{"compound": "tetragonal PtS", "system": "under biaxial strain of -3% in the (100) plane", "method": "PBEsol", "volume per atom [Å^3/atom]": 18, "lab value": "unstrained PtS (P42/mmc): volume = 18.36 Å³/atom (diffraction)"}
{"compound": "Ga3AlAs3P", "space_group": "R3m", "method": "LDA", "volume per atom [Å^3/atom]": 22}
{"compound": "orthorhombic Ba2NiSi3", "space_group": "Pmm2", "method": "SevenNet-l3i5 (machine-learned potential)", "volume per atom [Å^3/atom]": 25}
{"compound": "orthorhombic W2SiGe", "space_group": "Cmmm", "method": "LDA", "volume per atom [Å^3/atom]": 15}
{"compound": "orthorhombic Ti3Al5", "space_group": "Fmm2", "method": "HSE06", "volume per atom [Å^3/atom]": 16}
{"compound": "cubic SnS2", "space_group": "Fd-3m", "method": "LDA", "volume per atom [Å^3/atom]": 22}
{"compound": "cubic MgPd2", "space_group": "Fd-3m", "method": "r²SCAN+SOC", "volume per atom [Å^3/atom]": 17}
{"compound": "GaIn2B2As5", "space_group": "Cm", "method": "N12", "volume per atom [Å^3/atom]": 20}
{"compound": "orthorhombic Al2Ga2SbAs3", "space_group": "Pmm2", "method": "r2SCAN", "volume per atom [Å^3/atom]": 24}
{"compound": "orthorhombic Sr4SeTe2S", "space_group": "Cmmm", "method": "HSE06", "volume per atom [Å^3/atom]": 34}
{"compound": "orthorhombic V5Ge", "space_group": "Cmmm", "method": "PBEsol", "volume per atom [Å^3/atom]": 13}
{"compound": "orthorhombic Rb2Se", "space_group": "Fdd2", "method": "HSE06", "volume per atom [Å^3/atom]": 42, "lab value": "Rb2Se (Fm-3m): volume = 42.97 Å³/atom (diffraction)"}
{"compound": "TiRh2Zn", "space_group": "P4/mmm", "method": "r²SCAN+rVV10", "volume per atom [Å^3/atom]": 14}
{"compound": "tetragonal TiRhCo2", "space_group": "I4/mmm", "system": "pressurized to 4.5 GPa", "method": "MACE-MPA-0 (machine-learned potential)", "volume per atom [Å^3/atom]": 12}
{"compound": "monoclinic PbB2SO2F2", "space_group": "Cm", "method": "optB86b-vdW", "volume per atom [Å^3/atom]": 13}
{"compound": "trigonal Cd6Se3TeS2", "space_group": "P31m", "method": "PBEsol", "volume per atom [Å^3/atom]": 28}
{"compound": "tetragonal BaWS4", "space_group": "I41/a", "method": "PBEsol", "volume per atom [Å^3/atom]": 27}
{"compound": "orthorhombic K2PtS2", "space_group": "Immm", "system": "under biaxial strain of +3% in the (010) plane", "method": "PBEsol", "volume per atom [Å^3/atom]": 25, "lab value": "unstrained K2PtS2 (Immm): volume = 23.82 Å³/atom (diffraction)"}
{"compound": "trigonal Ti2SSe2Te", "space_group": "P3m1", "method": "r²SCAN+rVV10", "volume per atom [Å^3/atom]": 23}
{"compound": "tetragonal MgTaN2", "space_group": "P4/mmm", "method": "rMS-RPBEl", "volume per atom [Å^3/atom]": 10}
{"compound": "cubic CuHg3Al8", "space_group": "Pm-3m", "method": "PET-OMat-S (machine-learned potential)", "volume per atom [Å^3/atom]": 20}
{"compound": "rhombohedral BaCO3", "space_group": "R3m", "system": "under biaxial strain of -0.5% in the (0001) plane", "method": "PBEsol", "volume per atom [Å^3/atom]": 15, "lab value": "unstrained BaCO3 (Pnma): volume = 15.22 Å³/atom (diffraction)"}
{"compound": "monoclinic In3YSb2Te6", "space_group": "Cm", "method": "HSE06", "volume per atom [Å^3/atom]": 34}
{"compound": "rhombohedral SnGe4", "space_group": "R3m", "system": "under uniaxial strain of +1.6% in the [0001] direction", "method": "GFN1-xTB (tight binding)", "volume per atom [Å^3/atom]": 26}
{"compound": "rhombohedral CdZn3SeTe3", "space_group": "R3m", "system": "pressurized to 2 GPa", "method": "HSE06", "volume per atom [Å^3/atom]": 28}
{"compound": "tetragonal Fe4HfSi3", "space_group": "P4/mmm", "system": "under biaxial strain of -2% in the (001) plane", "method": "MACE-MPA-0 (machine-learned potential)", "volume per atom [Å^3/atom]": 11}
{"compound": "tetragonal Mg3Y2Hf", "space_group": "P4/mmm", "method": "HSE06", "volume per atom [Å^3/atom]": 25}
{"compound": "hexagonal RhB", "space_group": "P-6m2", "method": "HSE06", "volume per atom [Å^3/atom]": 10}
{"compound": "rhombohedral CdMgSSe", "space_group": "R3m", "system": "under biaxial strain of +1.5% in the (0001) plane", "method": "MS-PBEl", "volume per atom [Å^3/atom]": 27}
{"compound": "cubic perovskite CsCaCl3", "method": "SevenNet-0 (machine-learned potential)", "volume per atom [Å^3/atom]": 33}
{"compound": "rhombohedral HgIn4Sb4S", "space_group": "R3m", "method": "optB88-vdW", "volume per atom [Å^3/atom]": 35}
{"compound": "NaRbBi2S4", "space_group": "C2", "method": "AM05", "volume per atom [Å^3/atom]": 29}